Crystal	Space group	Case	Functional	Remark	Result	measured
Ag3PS4	P-43m	-	DFT-PBEsol	without LO-TO splitting	ω_max(Γ) 466 cm-1	-
CuTa9	#65	at a pressure of 4.5 GPa	r²SCAN-L	-	near-Fermi-level density of states (DOS, window half-width ≈ 0.2 eV) 1.226 states/eV per atom	-
AlCo2Si2	#164	-	DFT-r2SCAN	-	V/N 12.0 Å³/atom	-
Cd2Zn3Se5	I-4m2	+3.6% biaxial strain in the (001) plane, other dimensions held	DFT-HSE06	-	calculated band-gap energy 1.64 eV	-
PbSrGe2O6	#225	-	WC	-	formation energy -1.86 eV/atom	-
GaOsMn4	#12	-	PET-OMat-S (machine-learned potential)	-	incompressibility 154 GPa	-
Ga4Pd2Sc	#166	+2% axial strain along [11-20] at fixed cross-section	PET-OMAD-S (machine-learned potential)	-	strain energy per atom 3.195 meV atom⁻¹; uniaxial stress (tension positive) 3.080 GPa	-
Ti3Al	P63/mmc	+2.4% biaxial strain in the (10-10) plane	DFT-HSE06	-	calculated band-gap energy 0.00 eV	unstrained Ti3Al (P63/mmc): band gap = 0 eV (metallic, no gap)
In4HgSb4Se	#160	-	PBE0	-	calculated band-gap energy 0.73 eV	-
FeHf2Si2	Immm	-	DFT-r2SCAN	-	mass density 10.16 g cm⁻³; ⟨dNN⟩ 2.459 angstrom; lattice constant a 3.702 angstrom; unit-cell parameter b 5.106 angstrom; lattice constant c 8.105 angstrom; average Hf-site bond length (15 nearest neighbors) 2.998 angstrom	-
C7H6ClN3O4S2	#1	+1.5% equibiaxial strain in (001)	r²SCAN+D3(BJ)-ATM	doubtful	electron effective mass 4.77 mₑ	-
B2 AlCo	#221	-	SevenNet-0 (machine-learned potential)	-	aggregate compressional wave velocity VP 6.910 km/s; shear sound speed (polycrystalline) 3.495 km/s; Debye temperature from elastic constants 514.8 K	Debye temperature = 630 K (calorimetric, adiabatic low-temperature calorimetry)
Zn5Se4Te	R3m	-	DFT-r2SCAN	-	formation energy -0.77 eV/atom	-
CoRuZrHf	#216	-	DFT-HSE06	-	formation energy -0.72 eV/atom	-
Co4Ag3	I4/mmm	-	DFT-r2SCAN	doubtful: it relaxed to a cell whose proportions differ from the given one's by over 8%	V/N 13.8 Å³/atom	-
SnAlCuSe4	#74	-	DFT-HSE06	-	calculated band-gap energy 0.75 eV	SnAlCuSe4 (tetragonal): band gap = 1.9 eV